DFT results

Task: estimate the DFT (PBEsol) result for Na2BeGeP2 (P3m1, #156).
Answer: arithmetic mean of the Voigt and Reuss shear moduli 25.57 GPa, Young's modulus E in the Hill approximation 64.96 GPa, elastic stiffness constant C11 138.8 GPa, elastic stiffness constant C12 32.42 GPa and elastic stiffness constant C13 12.78 GPa

Q: What does SCAN0 give for AgCu2SbS4 (I-42m, #121)?
A: The calculated Eg is 1.46 eV.

Task: estimate the hybrid DFT (HSE06) result for SrTiV2O8 (C2/m, #12).
Answer: formation energy from the elements -2.87 eV/atom

Q: What does BEEF-vdW give for YCo2In (P6_3/mmc, #194)?
A: The electronic DOS in a window of about ±0.2 eV centered on the Fermi energy is 1.121 states/eV per atom, the spin polarisation of the electronic states near the Fermi level is -42.25 % and the maximum site-projected spin moment is 1.108 μB.

Q: What does DFT (PBEsol) give for In7P2AsSb4 (R3m, #160)?
A: The formation energy from the elements is -0.08 eV/atom.

Task: estimate the PET-OMat-S (machine-learned potential) result for Ba2LiAuIn4 (Amm2).
Answer: lowest optical-branch frequency at the BZ center (negative for an imaginary mode) 45.69 cm^-1

Task: estimate the hybrid DFT (HSE06) result for NaFeAlH6 (P312, #149) ((0001) plane strained biaxially by -1.5%).
Answer: calculated Eg 3.58 eV

Q: What does rVV10 give for C8H8OSe2 (P-1, #2) (pressurized to 2 GPa) (remark: doubtful: the cell isn't fully relaxed)?
A: The electron effective mass m* is 2.88 mₑ.

Task: estimate the hybrid DFT (HSE06) result for ScO2 (scandium dioxide) (I4_1/amd, #141).
Answer: formation energy from the elements -2.36 eV/atom

Task: estimate the PET-OMAD-S (machine-learned potential) result for ordered Si0.4Ge0.6 (R3m, #160) (pressurized to 3 GPa).
Answer: mean atomic volume 20.7 Å3/atom

Task: estimate the rev-vdW-DF2 result for WHfS2Te2 (P-3m1, #164) (pressurized to 3 GPa).
Answer: electronic DOS in a window of about ±0.4 eV centered on the Fermi energy 0.431 states/eV per atom

Task: estimate the DFT (PBEsol) result for KHgO (C2/m, #12) (remark: without LO-TO splitting).
Answer: highest-frequency Γ mode without LO–TO splitting 386 cm^-1

Q: What does DFT (r2SCAN) give for Mn2Ti2CSi2 (I4/mmm) (remark: doubtful)?
A: The elastic stiffness constant C13 is 50.30 GPa, the elastic stiffness constant C33 is 268.2 GPa, the elastic stiffness constant C44 is 62.70 GPa, the Poisson's ratio (Voigt–Reuss–Hill average) is 0.363, the longitudinal wave speed cL in a polycrystal is 6.388 km s⁻¹ and the polycrystalline shear wave velocity is 2.960 km s⁻¹.

Task: estimate the PET-OMat-S (machine-learned potential) result for Ni6CuAgIn4 (I4/mmm, #139) (fixed Ni6CuAgAl4 cell).
Answer: elastic stiffness constant C44 145.4 GPa, Poisson's ratio (Voigt–Reuss–Hill average) 0.403, longitudinal wave speed cL in a polycrystal 5.813 km s⁻¹, polycrystalline shear wave velocity 2.345 km s⁻¹ and elastic Debye temperature θD 342.9 K

Task: estimate the DFT (PBEsol) result for Cr5Ge3C (P6_3/mcm, #193).
Answer: formation energy from the elements -0.09 eV/atom

Q: What does QSGW give for BaLiBi (P6_3/mmc, #194) (strained +1.8% in shear between [0001] and [1-100])?
A: The calculated smallest direct gap is 1.182 eV.

Task: estimate the DFT (PBEsol) result for VCoSi (F-43m, #216).
Answer: bulk modulus B0 211 GPa

Task: estimate the r2SCAN+rVV10 result for CTe2 (carbon ditelluride) (Pbcn, #60).
Answer: calculated smallest direct gap 1.030 eV

Q: What does HSE12 give for BiIn2YTe6 (Cm)?
A: The calculated smallest direct gap is 1.452 eV.

Q: What does HSEsol give for FeNiCu2 (I-4m2, #119) (fixed FePtCu2 cell)?
A: The calculated Eg is 0.00 eV.

Q: What does DFT (r2SCAN) give for ordered Al0.5Ga0.5N (P-3m1, #164)?
A: The elastic stiffness constant C33 is 635.3 GPa, the elastic stiffness constant C44 is 167.7 GPa, the Poisson's ratio (Voigt–Reuss–Hill average) is 0.201, the longitudinal wave speed cL in a polycrystal is 9.404 km s⁻¹, the polycrystalline shear wave velocity is 5.752 km s⁻¹ and the elastic Debye temperature θD is 915.1 K.

Q: What does hybrid DFT (HSE06) give for Na2CaHfTe4 (P2/m, #10) ((010) plane strained biaxially by +1%)?
A: The calculated smallest direct gap is 0.859 eV, the elastic strain energy is 1.161 meV per atom and the ⟨σ∥⟩ (tension positive) is 0.598 GPa.

Q: What does HSE06+D3 give for C2HgN2Se2 (C2/m, #12)?
A: The calculated Eg is 2.91 eV.

Q: What does PET-OMat-S (machine-learned potential) give for NiAg2CuSn2 (Immm, #71) (remark: without LO-TO splitting)?
A: The highest-frequency Γ mode without LO–TO splitting is 182 cm^-1.

Task: estimate the PBEsol+SOC result for Mn2FeAl3 (P4/mmm, #123) ((001) plane strained biaxially by -2%).
Answer: electronic DOS in a window of about ±0.4 eV centered on the Fermi energy 0.867 states/eV per atom, maximum site-projected spin moment 2.029 μB and largest single-atom μ_orb (magnitude) 0.039 μB

Q: What does OFR2 give for Mo2RhNi (P4/mmm, #123)?
A: The formation energy from the elements is -0.06 eV/atom.

Task: estimate the DFT (r2SCAN) result for In3Al3Sb4As2 (P3m1, #156).
Answer: calculated Eg 0.00 eV

Task: estimate the DFT (r2SCAN) result for Ni9AlSn2 (I4/mmm, #139) (ordered I4/mmm structure with 56% unlike-atom pairs).
Answer: magnetization M 0.11 Bohr magnetons per atom

Q: What does r2SCAN+D3(BJ) give for C14H16Cl2N2O6 (P-1, #2) ((100) plane strained biaxially by -1.2%)?
A: The a is 4.992 Å, the cell parameter along the b axis is 7.092 Å, the lattice parameter c is 11.64 Å, the D_calc is 1.699 g/cm^3, the mean nearest-neighbour distance is 1.162 Å and the shortest bond length from C to its first coordination sphere is 1.086 Å.
Experimentally, C14H16Cl2N2O6 (P-1) has a = 4.966, b = 7.477, c = 11.845 Å (single crystal, 180 K, single-crystal X-ray diffraction, on the paper's own axes).

Q: What does hybrid DFT (HSE06) give for RhSn2 (Cmce, #64) (-2% [100] uniaxial strain)?
A: The calculated Eg is 0.00 eV.
In experiments on unstrained RhSn2 (C16, I4/mcm), the band gap is 0 eV (a metal, no gap).

Task: estimate the DFT (PBEsol) result for MgMnCuPt (F-43m, #216) (remark: not the ground state).
Answer: formation energy from the elements -0.23 eV/atom

Task: estimate the HSE03 result for La4CoPdN4 (Cmmm, #65).
Answer: calculated Eg 0.00 eV